Simulation summary

| Crystal | Symmetry | Case | measured | Functional | Result |
|---|---|---|---|---|---|
| hexagonal HgInSb (mercury indium antimonide) | P6$_3$/mmc | - | - | r2SCAN+rVV10, from the Fermi surface | average plasma frequency 3.79 eV |
| orthorhombic indium oxyfluoride | Fddd | - | - | r2SCAN+rVV10 | computed E$_P$ at the smallest direct gap 0.86 eV |
| orthorhombic IBr$_2$Cl | Pmma | - | - | HSE | computed energy band gap 2.05 eV |
| orthorhombic Zn$_2$SeS | Cmmm | - | - | HSE | formation energy from the elements -0.87 eV atom⁻¹ |
| trigonal AcTh$_2$BiSb$_2$ (actinium thorium bismuth antimonide) | P-3m1 | wavelength: 633, thickness: 10 | - | r2SCAN, from the optical spectrum | plasma frequency ω$_p$ of the free electrons 3.92 eV |
| orthorhombic TlSeH | Cmc2$_1$ | - | - | r²SCAN | electron DOS mass 0.65 m_e; minimum directional electron effective mass 0.35 m_e; electron effective mass in the heaviest direction 0.49 m_e; CB to CB+1 separation ΔE at the CBM k-point 0.43 eV; hole DOS mass 1.52 m_e; m$_h$* along the lightest direction 0.64 m_e |
| trigonal SrCa$_8$P (strontium calcium phosphide) | P-3m1 | wavelength: 532, thickness: 10 | - | GGA-PBEsol | polarization-dependent reflectance difference (532 nm) 6 points |
| PdF4 | Fdd2 | - | - | r²SCAN | D$_{calc}$ 4.84 g/cc; formation energy with respect to competing phases -104 meV/atom; crystal binding energy relative to isolated atoms 2.89 eV atom⁻¹ |
| ReAlSi | Cm | - | - | r2SCAN+rVV10 | electron DOS mass 1.65 m_e; minimum directional electron effective mass 0.27 m_e; electron effective mass in the heaviest direction 1.06 m_e; CB to CB+1 separation ΔE at the CBM k-point 1.40 eV; hole DOS mass 0.81 m_e; m$_h$* along the lightest direction 0.21 m_e |
| rhombohedral CoGaO$_3$ (cobalt gallium oxide) | R3c | - | - | r2SCAN+rVV10 | formation energy from the elements -1.73 eV atom⁻¹ |
| monoclinic Mg$_3$Co$_2$O$_6$ (magnesium cobalt oxide) | C2/m | treated as non-magnetic | - | r²SCAN | D$_{calc}$ 4.55 g/cc; crystal binding energy relative to isolated atoms 5.08 eV atom⁻¹ |
| MgAg5Zn4 | C2221 | - | - | r²SCAN | imaginary part of the interband dielectric function averaged over 800–2500 nm 67.7; average C$_{abs}$/V of a small sphere in water (λ = 700–1350 nm) 2.7 μm² per μm³; average C$_{abs}$/V of a small sphere in water (λ = 400–700 nm) 10.1 μm² per μm³ |
| half-Heusler LiAlSi | - | - | - | an independent-particle absorption spectrum (r2SCAN, shifted to HSE06's gap) | independent-particle electronic dielectric constant 12.69; IPA birefringence Δn(0) in the static limit 0.000; independent-particle refractive index in the long-wavelength limit 3.56; polarization-dependent absorption edge shift 0.00 eV; computed offset of the absorption edge above E$_g$ 1.81 eV |
| tetragonal Rb$_2$CdTiO$_4$ (rubidium cadmium titanium oxide) | I-4 | - | - | r²SCAN | D$_{calc}$ 4.41 g/cc; formation energy with respect to competing phases 34 meV/atom; crystal binding energy relative to isolated atoms 4.57 eV atom⁻¹ |
| sulvanite copper tantalum sulfide | - | - | - | HSE | cell volume per atom 21.7 Å³ per atom |
| tetragonal bismuthyl iodide | - | - | - | an optimally tuned hybrid (PBE-based) | optimally tuned α$_{SR}$ 34.7 %; WF spread Ω for the orbital used to tune the hybrid 3.27 Å² |
| Hf4Ta3H | I-4m2 | - | - | r²SCAN | cell volume per atom 18.3 Å³ per atom |
| rock-salt calcium sulphide | Fm-3m | - | volume 23.03 Å³/atom (diffraction) | r2SCAN+rVV10 | cell volume per atom 22.8 Å³ per atom |
| tetragonal BaBi$_2$Sb (barium bismuth antimonide) | P4$_2$/mmc | - | - | r²SCAN | solar absorptivity of a planar surface 40 %; −ε$_1$/ε$_2$ at 633 nm 0.61; reflectivity at 633 nm 54 %; T$_{vis}$ (daylight, 10 nm thick film) 41 %; polarization-dependent reflectance difference (633 nm) 45 points |
| cubic PtCd$_4$ intermetallic | Im-3m | - | - | GGA-PBEsol | net magnetization 0.00 μB per atom |
| Cs2MnVBr6 | Fm-3m | - | - | HSE | maximum local magnetic moment 4.57 μB; μ_0M_s 0.30 T; ferromagnetic stabilization energy relative to the lowest competing magnetic order 5 meV per magnetic atom |
| hexagonal Ba$_2$CaBr$_6$ (barium calcium bromide) | P-62m | - | - | HSE | computed energy band gap 4.51 eV |
| tetragonal BaPd$_3$P (barium palladium phosphide) | P4/nmm | - | - | r²SCAN | solar absorptivity of a planar surface 53 %; −ε$_1$/ε$_2$ at 633 nm 0.00; reflectivity at 633 nm 49 %; T$_{vis}$ (daylight, 10 nm thick film) 30 %; polarization-dependent reflectance difference (633 nm) 9 points; E$_p$,mid/E$_p$,max of the three principal plasma energies 1 |
| O3-NaScO$_2$ | - | - | - | r²SCAN | mean longitudinal optical phonon energy ħω_LO 77 meV; ε$_∞$ (polaron model input) 3.56; ε$_{static}$ (polaron model input) 14.6 |